First-principles data

DFT-PBEsol predicts that Ga₇N₃Sb₃As in P1, triclinic has a volume per atom of 19 Å³ per atom.
DFT-PBEsol gives ZnSiPSb in Cc (+0.75% biaxial strain in the (001) plane) a volume per atom of 23 Å³ per atom.
DFT-r2SCAN gives famatinite Cu3SbS4 in I-42m a volume per atom of 19 Å³ per atom. Experimentally, it has a volume of 19.55 Å³/atom (diffraction).
DFT-PBEsol gives ZnCo₂Nb in Fm3̄m, cubic a volume per atom of 12 Å³ per atom.
AM05 gives CdGaZn₂Li in I4̄m2, tetragonal a volume per atom of 19 Å³ per atom.
MACE-MPA-0 (machine-learned potential) gives CoSrSi in P4/nmm, tetragonal a volume per atom of 23 Å³ per atom.
DFT-PBEsol gives TaNbPd in P4/nmm a volume per atom of 17 Å³ per atom.
Stillinger-Weber (force field) gives Zn₂CdSe₃ in Imm2, orthorhombic (at 1 GPa) a volume per atom of 24 Å³ per atom.
DFT-PBEsol gives Ga₃AlCa₆As₈ in P1, triclinic a volume per atom of 24 Å³ per atom.
DFT-r2SCAN predicts that Cd2SnSiSb4 in I-4 has a volume per atom of 33 Å³ per atom.
PET-OMAD-S (machine-learned potential) gives Ti3Pt3Ge2C in I-4m2 a volume per atom of 16 Å³ per atom.
DFT-r2SCAN gives AlV in Cmcm, orthorhombic a volume per atom of 14 Å³ per atom.
rev-vdW-DF2 predicts that Nb₂S in P4/nmm, tetragonal (+2% uniaxial strain along [110]) has a volume per atom of 17 Å³ per atom.
DFT-HSE06 gives Cu₃PS₄ (copper thiophosphate) in P4̄3m, cubic a volume per atom of 18 Å³ per atom. Measurements on Cu3PS4 (Pmn21) find a volume of 17.52 Å³/atom (diffraction).
DFT-PBEsol gives Ta₃C₂P in P6₃/mmc, hexagonal a volume per atom of 12 Å³ per atom.
PET-OMAD-S+D3(BJ) (machine-learned potential) gives GeHfO₄ in Cmmm, orthorhombic a volume per atom of 11 Å³ per atom. Experimentally, GeHfO4 (I41/a) has a volume of 10.34 Å³/atom (diffraction).
PET-MAD-S 1.6+D3(BJ) (machine-learned potential) gives SbS₂ in C2/m, monoclinic (+1% biaxial strain in the (001) plane) a volume per atom of 23 Å³ per atom.
SOGGA11 gives ScTa3Ag4 in I4mm a volume per atom of 19 Å³ per atom.
DFT-PBEsol gives Sc₂O₃ (scandium oxide) in C2/m, monoclinic a volume per atom of 12 Å³ per atom. Measurements on Sc2O3 (Ia-3) find a volume of 11.80 Å³/atom (diffraction).
PET-OMAD-S (machine-learned potential) predicts that Ag₅Ti in P6̄2m, hexagonal has a volume per atom of 16 Å³ per atom.
MS-PBEl predicts that CrV₃Ta₂ in R3̄m, rhombohedral has a volume per atom of 15 Å³ per atom.
DFT-PBEsol gives Sb₂Se₅ (antimony pentaselenide) in C2/c, monoclinic a volume per atom of 26 Å³ per atom.
DFT-PBEsol predicts that Al₂CO (aluminum monoxycarbide) in R3̄m, rhombohedral (+2.25% biaxial strain in the (10-10) plane) has a volume per atom of 10 Å³ per atom.
DFT-r2SCAN gives Sn₂Cs₂Br₂Cl₃I in Amm2, orthorhombic a volume per atom of 39 Å³ per atom.
DFT-PBEsol gives Cs2LiInI4 in P2/m a volume per atom of 43 Å³ per atom.
DFT (LDA) gives VZrSe₂Te₂ in P3m1, trigonal a volume per atom of 23 Å³ per atom.
DFT-r2SCAN predicts that ZrIr2Ga in I4/mmm has a volume per atom of 16 Å³ per atom.
DFT-HSE06 predicts that Ga₃Zr₄Hf₂N₃ in P1, triclinic has a volume per atom of 16 Å³ per atom.
GFN1-xTB (tight binding) gives GeSi₃ in P4̄m2, tetragonal (at 0.5 GPa) a volume per atom of 22 Å³ per atom.
GAM predicts that HgCdSTe in Pmm2, orthorhombic has a volume per atom of 33 Å³ per atom.
PET-OMAD-S (machine-learned potential) gives YZrF6 in Fm-3m (+1.5% uniaxial strain along [110]) a volume per atom of 19 Å³ per atom.
DFT-PBEsol gives Nb₄W₅ in C2/m, monoclinic a volume per atom of 16 Å³ per atom.